| Compound | Symmetry | System | Functional | Result | experiment |
|---|---|---|---|---|---|
| orthorhombic Sr2Ag5Zn5 | Pmmm, orthorhombic | - | r2SCAN+D3(BJ)-ATM | mean density of states in a window of roughly ±0.4 eV centred on E_F 0.413 states/eV per atom | - |
| Zr5Ti2N7 | I4/mmm | Ta substituting for Zr (site 2 of 3), 20% Ta | r2SCAN+SOC | mean density of states in a window of roughly ±0.4 eV centred on E_F 0.407 states/eV per atom | - |
| tetragonal LaZnGa3 | I4mm, tetragonal | germanium dopant on a gallium site (5-fold site), 1/15 substitution | HSE03 | mean density of states in a window of roughly ±0.4 eV centred on E_F 0.243 states/eV per atom | - |
| pyrite cobalt disulfide | - | - | SCAN | mean density of states in a window of roughly ±0.4 eV centred on E_F 0.316 states/eV per atom; spin polarisation of the electronic states near the Fermi level 99.99 %; largest local magnetic moment (spin contribution) 1.073 Bohr magnetons | ordered moment = 0.9 μB (pyrite, for Co, 2 K) |
| rhombohedral La6NbO12 | R-3, rhombohedral | - | DFT-HSE06 | mean density of states in a window of roughly ±0.4 eV centred on E_F 0.714 states/eV per atom | - |
| tetragonal AgNi5Te8 | I-4m2, tetragonal | neutral silver-on-tellurium antisite defect (next to 4 Ni), supercell of 28 atoms | DFT-PBEsol | mean density of states in a window of roughly ±0.4 eV centred on E_F 0.570 states/eV per atom | - |
| trigonal Pt2BiTe3 | P-3m1, trigonal | antimony dopant on a bismuth site, 1/6 substitution | mBEEF | mean density of states in a window of roughly ±0.4 eV centred on E_F 0.405 states/eV per atom | - |
| MnP-type tungsten phosphide | Pnma, orthorhombic | bromine dopant on a phosphorus site, 1/16 substitution | r2SCAN-L | mean density of states in a window of roughly ±0.4 eV centred on E_F 0.528 states/eV per atom | - |
| trigonal Ti2TaNbC2 | P3m1, trigonal | neutral missing niobium atom (site 1 of 2), supercell of 48 atoms | HSEsol | mean density of states in a window of roughly ±0.4 eV centred on E_F 0.542 states/eV per atom | - |
| trigonal SnGe5Si2 | P3m1, trigonal | arsenic dopant on a silicon site (site 3 of 4), with 25% arsenic | DFT-r2SCAN | mean density of states in a window of roughly ±0.4 eV centred on E_F 0.168 states/eV per atom | - |
| monoclinic TaNb3Al12 | P2/m, monoclinic | - | DFT-HSE06 | mean density of states in a window of roughly ±0.4 eV centred on E_F 0.125 states/eV per atom | - |
| marcasite-type NiSe2 | Pnnm | Cu substituting for Ni, 1 in 8 | DFT-PBEsol | mean density of states in a window of roughly ±0.4 eV centred on E_F 0.616 states/eV per atom | - |
| tetragonal Pt5GaP | P4/mmm, tetragonal | neutral gallium-on-platinum antisite defect (11-fold site), supercell of 28 atoms | DFT-r2SCAN | mean density of states in a window of roughly ±0.4 eV centred on E_F 0.314 states/eV per atom | - |
| orthorhombic Mn2CoSi | Pmmm, orthorhombic | nickel dopant on a silicon site, 1/8 substitution | DFT-PBEsol | mean density of states in a window of roughly ±0.4 eV centred on E_F 0.872 states/eV per atom; spin polarisation of the electronic states near the Fermi level 48.04 %; net spin magnetisation per cell 21.93 Bohr magnetons; largest local magnetic moment (spin contribution) 2.438 Bohr magnetons | - |
| trigonal Pt2Al3 | P-3m1, trigonal | - | optB88-vdW | mean density of states in a window of roughly ±0.4 eV centred on E_F 0.190 states/eV per atom | - |
| weberite-type Ag2Te2O7 | - | - | DFT-PBEsol | mean density of states in a window of roughly ±0.4 eV centred on E_F 0.330 states/eV per atom | - |
| Ti2NbGe2 | P4/mbm | neutral Nb vacancy, 40-atom cell | GAM | mean density of states in a window of roughly ±0.4 eV centred on E_F 0.585 states/eV per atom | - |
| monoclinic Nb2S | C2/m, monoclinic | - | GFN1-xTB (tight binding) | mean density of states in a window of roughly ±0.4 eV centred on E_F 1.597 states/eV per atom | - |
| orthorhombic distrontium cuprate | Immm, orthorhombic | palladium dopant on a copper site, 1/5 substitution | BEEF-vdW | mean density of states in a window of roughly ±0.4 eV centred on E_F 0.112 states/eV per atom | - |
| La4AlSn3 | Pmm2 | - | TASK | mean density of states in a window of roughly ±0.4 eV centred on E_F 0.684 states/eV per atom | - |
| rhombohedral V2Te3 | R-3c, rhombohedral | neutral vanadium-on-tellurium antisite defect, supercell of 30 atoms | DFT-PBEsol | mean density of states in a window of roughly ±0.4 eV centred on E_F 0.813 states/eV per atom; spin polarisation of the electronic states near the Fermi level 3.19 %; net spin magnetisation per cell 0.423 Bohr magnetons; largest local magnetic moment (spin contribution) 1.672 Bohr magnetons | - |
| monoclinic Y2CoInGa | Cm, monoclinic | - | DFT-PBEsol | mean density of states in a window of roughly ±0.4 eV centred on E_F 0.751 states/eV per atom | - |
| monoclinic Nb6CP2 | C2/m, monoclinic | neutral missing niobium atom (14-fold site), supercell of 27 atoms | DFT-PBEsol | mean density of states in a window of roughly ±0.4 eV centred on E_F 0.491 states/eV per atom | - |
| orthorhombic SrPd2Ga5 | Immm, orthorhombic | sodium dopant on a strontium site, 1/4 substitution | r2SCAN+SOC | mean density of states in a window of roughly ±0.4 eV centred on E_F 0.308 states/eV per atom | - |